r2SCAN meta-GGA predicts that EuPO4 [P21/c] has a bulk modulus of 117 GPa. Experimentally, it has a bulk modulus of 127 GPa (polycrystal). r2SCAN meta-GGA predicts that germanium(II) oxide [No. 19] has a volume of 15 Å³/atom. r2SCAN meta-GGA gives Zr2Ru [No. 123] a wavelength (dip in reflectance) of 430 nm and a reflectance (dip in reflectance) of 50 %. HSE06 hybrid DFT gives HgBeS2 [No. 31] a calculated band gap of 2.0 eV. r2SCAN meta-GGA gives Sc5As4S [I4/m] a reflectance (450 nm) of 38 %, a reflectance (550 nm) of 39 %, a reflectance (633 nm) of 37 % and a reflectance (650 nm) of 37 %. r2SCAN+rVV10 predicts that Co(C2H8N2)(C2O4) [No. 2] has an elastic constant (C24) of -12.7 GPa, an elastic constant (C25) of 4.9 GPa, an elastic constant (C26) of -26.0 GPa, an elastic constant (C34) of -8.7 GPa, an elastic constant (C35) of 21.0 GPa and an elastic constant (C36) of -7.7 GPa. r2SCAN meta-GGA gives SrTcF6 [R-3] a site moments (Tc) of 1.73 μB and a site moments (F) of 0.07 μB. r2SCAN meta-GGA predicts that Pd5AlSe [No. 123] has a unscreened plasma energy of free electrons of 3.28 eV, a least unscreened plasma energy over polarisations of 3.23 eV, a lowest plasmon of 15.06 eV, a plasmonic quality −ε1/ε2 at 633 nm of 0.52, a sunlight absorbed by an opaque piece of 38 % and a daylight through a 10 nm film of 24 %. r2SCAN+U predicts that BaCdPuO5 [No. 15] has a mean Bader basin volume (Ba) of 26.1 Å³, a mean Bader basin volume (Cd) of 18.8 Å³, a mean Bader basin volume (Pu) of 13.9 Å³ and a mean Bader basin volume (O) of 16.3 Å³. r2SCAN meta-GGA predicts that PdPt8B5 [No. 12] has a reflectance (450 nm) of 46 %, a reflectance (550 nm) of 47 %, a reflectance (633 nm) of 49 % and a reflectance (650 nm) of 50 %. r2SCAN meta-GGA gives ScCu5Al2 [No. 123] a shear modulus of 57.0 GPa, a Young's modulus of 149 GPa, a Poisson ratio of 0.30, a density of 6.40 g/cm³, a hydrostatic bulk modulus of 127 GPa and a universal anisotropy index of 2.2. r2SCAN meta-GGA predicts that CaCuGe [No. 187] has a mean Bader charge (Ca) of 1.40 e, a mean Bader charge (Cu) of -0.43 e and a mean Bader charge (Ge) of -0.97 e. r2SCAN+rVV10 gives Ta2MoTe2S4 [No. 156] a volume of 22 Å³/atom. r2SCAN meta-GGA gives Sc2IrAg [No. 225] an absorption of a small sphere in water (400 to 700 nm) of 20 μm²/μm³ and an absorption of a small sphere in water (700 to 1350 nm) of 7.7 μm²/μm³. r2SCAN+rVV10 predicts that K2CdZn2Te4 [No. 12] has a hole mass (along c) of 0.31 m_e, a hole mass (along b) of 0.74 m_e and a hole mass (normal to the bc plane) of 16 m_e. r2SCAN meta-GGA gives Er3Rh3Ga8 [Immm] a bulk modulus of 108 GPa.